Simulation summary

Crystal & Symmetry & System & Method & Remark & Result & observed \\
\hline
SrLaMoTcO$_6$ & P2$_1$ & - & r²SCAN+U & - & theoretical density 6.64 g/cm³; decomposition energy ΔE$_d$ (compound minus competing phases) 23 meV/atom & - \\
GeSiAs2 & R3m & - & HSE06 with spin-orbit coupling where it matters, averaged at 300 K, over all directions & - & average hole effective mass (HSE06) 0.26 m_e & - \\
Au$_3$TaTe$_4$ & P-43m & temperature: 600, bands: hse06, carriers: holes, doping: 19 & AMSET without the carriers' screening of phonons (r²SCAN's bands fitted to HSE06's, with spin-orbit coupling) & - & hole mobility at 600 K (AMSET) 122 cm2/V·s; second-best-axis μ$_p$ at 600 K computed with AMSET 122 cm2/V·s; relative contribution of polar optical phonons to hole scattering in the pure crystal at 600 K 92 %; hole POP scattering rate at 600 K (undoped crystal) 33.8 per ps; AMSET carrier mobility at a p-type doping level of 10¹⁹ cm⁻³ and T = 600 K 89 cm2/V·s; p-type conductivity at p = 10¹⁹ cm⁻³ and 600 K (AMSET) 143 S/cm & - \\
Zn$_2$(BF$_4$)As & C2 & - & hybrid DFT (HSE06) & - & computed energy band gap 3.64 eV & - \\
Li3UF6 & P2_1/m, monoclinic & - & r²SCAN+U & - & V/N 10.8 Å³/atom & - \\
MoOF$_2$ & Cmcm & - & r²SCAN+U+rVV10 & - & bulk modulus B$_0$ 78 GPa & - \\
SnBi4As3 & R3m & - & DFT (r2SCAN) & - & spin polarization P of the electric current (P < 0 for minority spin) 0.00 %; minimum directional plasma frequency 2.68 eV; largest principal plasma frequency 2.72 eV; resistivity–MFP product 44.3 10⁻¹⁶ Ω m²; ρλ along the best axis 43.6 10⁻¹⁶ Ω m²; (ρλ)_max (worst axis) 44.6 10⁻¹⁶ Ω m² & - \\
LiNd$_2$HO$_3$ & Immm & - & DFT (r2SCAN) & - & lattice thermal conductivity along the most conductive direction at 300 K (BTE, r2SCAN) 5.83 W/(m K) & - \\
Bi$_2$FeTa$_3$O$_{12}$ & Pc & - & r²SCANh & - & computed energy band gap 3.25 eV & - \\
BeCl$_2$ & Pa-3 & - & PBE0 & - & computed energy band gap 8.71 eV & - \\
Rb$_8$AuIn$_{11}$ & P6$_3$/m & - & DFT (r2SCAN) & - & V/N 40.5 Å³/atom & - \\
AgSnSbSe$_3$ & P3m1 & - & r²SCAN+rVV10 & - & shear modulus 17 GPa; Young's modulus E 48 GPa & - \\
Pd$_3$SnO$_8$ & P2 & - & DFT (r2SCAN) & - & bulk modulus B$_0$ 210 GPa & - \\
Ta2N & P-31m & - & DFT (r2SCAN) & - & heat of formation -1.03 eV per atom & formation enthalpy -270.7 kJ/mol (298.15 K, combustion bomb calorimetry) \\
HfZrB$_4$ & P6/mmm & - & DFT (r2SCAN) & - & magnetization M 0.00 μB per atom & - \\
In4GeTe5 & I4/m & (130) surface & r²SCAN+rVV10 & - & surface energy per unit area 0.44 J m-2 & - \\
Li$_{10}$Au$_3$Zn$_4$GaAl$_2$As$_{10}$(111) & C222 & - & DFT (r2SCAN) & - & surface energy per unit area 0.53 J m-2 & - \\
half-Heusler TaCoSn & - & - & r²SCAN+rVV10 & - & V/N 17.1 Å³/atom & - \\
CaIr$_2$P$_2$ & P3$_2$21 & - & DFT (r2SCAN) & - & heat of formation -1.03 eV per atom & - \\
Ac3ThBi4 & Pm-3m & - & anisotropic Eliashberg theory in r²SCAN & - & anisotropic Migdal–Eliashberg critical temperature T$_c$ calculated with r²SCAN 0.0 K & - \\
La$_3$CuN$_3$ & P4/mmm & - & DFT (r2SCAN) & - & electron–phonon coupling constant times mean square phonon energy (r2SCAN, including any spin–orbit correction) 247 meV²; logarithmic average phonon frequency ω$_{log}$ 22.6 meV & - \\
RbCrVO3F3 & P21/m & - & hybrid DFT (HSE06) & the magnetic order is undecided & site magnetic moment (max.) 2.40 μ_B; saturation magnetization 0.27 T; energy advantage of parallel spin alignment over the best alternative arrangement 0.0 meV per magnetic atom & - \\
Y$_4$AsTe$_3$ & Pm-3m & - & r²SCAN+rVV10 & - & heat of formation -1.59 eV per atom & - \\
Ca$_8$Pd & Fm-3m & - & DFT (r2SCAN) & - & difference in %R between polarizations (λ = 633 nm) 0 points; average interband ε$_2$ from 800 to 2500 nm 23.3; volume-normalized absorption cross-section of a small spherical particle in water, averaged over λ = 700–1350 nm 5.1 μm² per μm³; volume-normalized absorption cross-section of a small spherical particle in water, averaged over λ = 400–700 nm 79.0 μm² per μm³ & - \\